Calculated properties

Q: What does PET-OMAD-S (machine-learned potential) give for PVO4 (#88) (remark: without LO-TO splitting)?
A: The highest-frequency Γ mode without LO–TO splitting is 930 cm⁻¹.

Task: estimate the PBEsol result for Cu2InGaO4 (P-3m1) (+2.4% uniaxial strain along [1-100], other dimensions held) (remark: without LO-TO splitting).
Answer: highest-frequency Γ mode without LO–TO splitting 707 cm⁻¹

Q: What does SevenNet-l3i5 (machine-learned potential) give for Fe4SnGe7 (#38) (remark: without LO-TO splitting)?
A: The highest-frequency Γ mode without LO–TO splitting is 258 cm⁻¹.

Task: estimate the SevenNet-l3i5 (machine-learned potential) result for HgZn2O3 (#8) (remark: without LO-TO splitting).
Answer: highest-frequency Γ mode without LO–TO splitting 521 cm⁻¹

Task: estimate the revPBE+D3(BJ) result for 2H-SnS2 (P-3m1) (+2% uniaxial strain along [1-100]) (remark: without LO-TO splitting).
Answer: highest-frequency Γ mode without LO–TO splitting 332 cm⁻¹
Experiment gives unstrained SnS2 (P-3m1) a highest zone-centre phonon of 339 cm⁻¹ (single crystal, room-temperature far-infrared reflectivity).

Task: estimate the PBE result for ScInN2 (#166) (under an applied pressure of 6 GPa) (remark: without LO-TO splitting).
Answer: highest-frequency Γ mode without LO–TO splitting 587 cm⁻¹

Task: estimate the SevenNet-l3i5 (machine-learned potential) result for ZrPtNi2Si4 (#6) (remark: doubtful: it relaxed to a cell whose proportions differ from the given one's by over 8%; without LO-TO splitting).
Answer: highest-frequency Γ mode without LO–TO splitting 442 cm⁻¹

Q: What does PBEsol give for Ge3TiO8 (#10) (remark: without LO-TO splitting)?
A: The highest-frequency Γ mode without LO–TO splitting is 809 cm⁻¹.